## NaCl-type cadmium(II) selenide
PBE+D3 results
atomic volume: 23 A^3/atom
measured: CdSe (P63mc): volume = 28.05 Å³/atom (diffraction)

## Pb3S2Te in I4/mmm, -0.5% uniaxial strain along [001]
PET-OMat-S (machine-learned potential) results
atomic volume: 30 A^3/atom